Calculations on Co3Mn3AsP2 (space group P-62m, #189) with GGA-PBE yield a mean atomic volume of 11.9 Å3/atom.
With AM05, we obtain for platinum (space group Fm-3m, #225) a mean atomic volume of 15.0 Å3/atom. In the lab, it shows a volume of 15.08 Å³/atom (diffraction).
With r²SCAN, we obtain for CeHf3Si4 (space group Pm) (+0.5% uniaxial strain along [100]) a mean atomic volume of 18.4 Å3/atom.
Calculations on CuPt-type Ga2SbAs with GGA-PBE yield a mean atomic volume of 26.9 Å3/atom.
With PBE+rVV10L, we obtain for cubic tungstia ((110) plane strained biaxially by -0.8%) a mean atomic volume of 13.9 Å3/atom. As measured, unstrained WO3 (P21/c) has a volume of 13.24 Å³/atom (diffraction).
Calculations on α-divanadium pentoxide with GGA-PBEsol yield a mean atomic volume of 12.5 Å3/atom. Experiment gives V2O5 (Pmmn) a volume of 12.91 Å³/atom (diffraction).
Calculations on Mg6S4SeTe (space group P3m1) with SevenNet-0 (machine-learned potential) yield a mean atomic volume of 25.4 Å3/atom.
With PW91, we obtain for ZrSiO4 (space group Cmmm) a mean atomic volume of 10.5 Å3/atom. In the lab, ZrSiO4 (I41/amd) shows a volume of 10.97 Å³/atom (diffraction).
Calculations on FeGaO3 (space group R32) with MACE-MPA-0 (machine-learned potential) (remark: not the ground state) yield a mean atomic volume of 10.3 Å3/atom.
Calculations on BaAl2SnO6 (space group R32) with SevenNet-l3i5+D3(BJ) (machine-learned potential) yield a mean atomic volume of 11.2 Å3/atom.
With LDA, we obtain for TiZrN2 (space group P-6m2) (+1% biaxial strain in the (10-10) plane) a mean atomic volume of 10.5 Å3/atom.
With r2SCAN+D4, we obtain for trigonal Te (space group P3121) a mean atomic volume of 34.6 Å3/atom. As measured, Te (P3121) has a volume of 33.94 Å³/atom (diffraction).